Simulation summary

## HfMo2S8 (C2/m)
r2SCAN+rVV10 results
formation energy per atom: -0.69 eV/atom

## Si2H2Cl4 (P21/c)
HSE06+BSE results
electron–hole binding energy of the lowest direct excitonic state: 1.679 eV
optical gap (lowest bright exciton): 4.109 eV
RI at 589 nm (incl. excitons): 1.826

## Pu2Pt2Sn (P4/mbm)
HSE06 hybrid DFT results
electronic DOS in a window of about ±0.2 eV centered on the Fermi energy: 0.451 states/eV per atom
near-E_F spin polarization: 28.36 %
highest spin magnetic moment among all atomic sites: 4.785 Bohr magnetons

## β-gallium monoselenide (P63/mmc)
HSE06+D3 results
energy at which optical absorption first reaches 10 per micrometre: 3.619 eV
reflectivity at 589 nm: 21.98 %
real part of the complex refractive index at 589 nm: 2.765
imaginary part of the refractive index at 589 nm: 0.025
real part of the complex refractive index at 193 nm: 2.044
imaginary part of the refractive index at 193 nm: 2.128
expt.: GaSe (phase not stated): refractive index 2.94 (at 589 nm)

## Nb2Co2GeTi (Pmc21)
DFT (PBEsol) results
formation energy per atom: -0.25 eV/atom

## SbIn3Te6 (P21/m)
HSEsol results
computed electronic band gap: 0.83 eV

## Co4AgCu (Amm2)
HISS results
electronic DOS in a window of about ±0.2 eV centered on the Fermi energy: 0.324 states/eV per atom
near-E_F spin polarization: -26.03 %
highest spin magnetic moment among all atomic sites: 2.007 Bohr magnetons

## AgAlGeO4 (I-4), +2.4% biaxial strain in the (001) plane, other dimensions held
HLE17 results
effective mass of electrons: 0.60 m0

## CrHfF6 (I4/mmm), spins alternating (110) planes
PBEsol+SOC results
net magnetic moment μ: 0.00 μB per atom

## C27H22N2O (P-1), at 1 GPa
r2SCAN+D3(BJ) results
computed minimum direct band gap: 2.156 eV

## SrAg2S2 (I41/amd)
SevenNet-0 (machine-learned potential) results
compression modulus: 36 GPa

## Bi2GeO5 (Cmc21), -2% biaxial strain in the (100) plane
PET-OMAD-S (machine-learned potential) results
V/N: 14.1 A^3/atom
expt.: unstrained Bi2GeO5 (Cmc21): volume 14.46 Å³/atom (diffraction)